Simulation summary

[an optimally tuned hybrid with spin-orbit coupling and HSE06's permittivity] KAg2PS4 [I-42m, tetragonal], permittivity: HSE06: theoretical band gap = 2.9 eV [experiment: optical gap 2.92 eV (at an unstated temperature, from a Tauc plot)]
[DFT-r2SCAN] PrNi5B2 [Immm, orthorhombic]: formation energy = -0.3 eV/atom
[DFT-PBEsol] L21 CuAuZn2, (221)-oriented surface: surface energy = 1.2 J/m2
[r2SCAN+rVV10, against HSE06's band edges] Er3O2F5 [Pnma, orthorhombic], H at an interstitial site (H_i) (remark: 4f levels left out): defect's deepest level, from the nearer band edge = 3.48 eV, defect's donor level, below the conduction-band bottom = 3.48 eV, defect's acceptor level, above the valence-band top = 4.08 eV, formation energy of interstitial H⁺ at the valence-band top = -2.00 eV
[DFT-r2SCAN] MgIrO4 [P21/c, monoclinic]: volume = 11 Å³/atom
[r2SCAN+U] CaMnB2O5 [P21/c], neutral O vacancy: change of the net moment by a vacancy = 0.00 μB
[DFT-r2SCAN] Ca3Ag2Al7 [R-3m], (0001) surface: surface energy = 1.0 J/m2
[r2SCAN+rVV10] PbBrF [P4/nmm], (110) surface (remark: about 0.7 eV less on a face of like energy): semilocal ionisation energy = 6.62 eV, semilocal electron affinity = 3.65 eV